ordered Mg0.4Cd0.2Zn0.4Se (Imm2), (100) surface, 8.2 Å thick by N12 -> CBM depth below vacuum 3.52 eV
zircon scandium vanadate, substitutional W on the Sc site, 1 of 6 replaced by PBEsol (remark: doubtful: the cell isn't fully relaxed) -> calculated largest energy gap near the Fermi level 2.372 eV, calculated HOMO-LUMO energy gap ΔE_HL 0.000 eV; vs experiment: undoped ScVO4 (I41/amd): optical gap 3.49 eV (77 K, lowest band of the luminescence excitation spectrum)